Simulation summary

We ran r²SCAN on Dy₂Pd₂Ge₃ (Cmcm) and found that its atomic volume is 19.0 Å3/atom.

When KNb4Sb5O18 (Cm) is calculated with r²SCAN+rVV10, the heat of formation is -2.24 eV/atom.

We ran r²SCAN on Ru₃AuAl₄ (P4/mmm) and found that its atomic volume is 13.8 Å3/atom.

We ran r²SCAN on K₃Cu₂Br₆ (I4/mmm) and found that its elongation of the equilibrium morphology is 1, its flatness of the equilibrium crystal habit is 1.13, its equilibrium morphology sphericity is 0.93 and its area fraction of {001} facets in the Wulff shape is 26.3 %.

We ran r²SCAN on Hf₄C₃O (Cmmm) and found that its shear modulus μ is 179 GPa and its Young's modulus is 430 GPa.

We ran r²SCAN on MoPt₃ (Pm3̄m) and found that its density ρ is 18.35 g/cc, its energy relative to the most stable decomposition products is 152 meV/atom, its energy of cohesion is 5.84 eV/atom and its DOS(EF) is 0.66 per eV per atom.

We ran r²SCAN on Pr₇Ni₃ (P6₃mc) (remark: 4f moments left out) and found that its net spin moment is 0.00 Bohr magnetons per atom.

We ran HSEsol on LiCu₁₁Nb₄Te₁₆ (I4̄2m) and found that its net spin moment is 0.00 Bohr magnetons per atom.

We ran r²SCAN+rVV10 on Li₂CdSiSe₄ (I4̄2m) (remark: with most of the surface rearranged) and found that its elongation of the equilibrium morphology is 1, its flatness of the equilibrium crystal habit is 1.21, its area fraction of the dominant facet family in the Wulff shape is 32 %, its Wulff-averaged surface energy is 0.58 J/m², its formation energy ΔEf for a 5 nm crystallite is -0.842 eV/atom and its equilibrium morphology sphericity is 0.97.

We ran HSE on CaGe₄O₉ (C2) and found that its theoretical Eg is 5.18 eV.

We ran HSE on Hf₃SnO₈ (P1̄) and found that its theoretical Eg is 4.99 eV.

We ran an estimate of Ce³⁺'s light (PBEsol ΔSCF and a learned potential's force constants, scaled to measurement) on SrGa₂O₄ (P2₁/c) and found that its est. Ce(III) 5d-to-4f transition energy in emission is 2.87 eV.

When Sn replacing Se in ZnBe₂Se₃ (Cc) is calculated with r²SCAN, against HSE06's band edges, the defect donor level below the conduction band edge is 2.32 eV.

We ran r²SCAN on TiTaN (Cmmm) and found that its atomic volume is 12.8 Å3/atom.

When ScMoO4 (Pbcn) is calculated with r²SCAN+U, the shear modulus μ is 85 GPa and the Young's modulus is 221 GPa.

We ran r²SCAN on CeTiGe (I4/mmm) and found that its density ρ is 6.30 g/cc, its energy relative to the most stable decomposition products is -29 meV/atom, its energy of cohesion is 4.90 eV/atom and its DOS(EF) is 0.45 per eV per atom.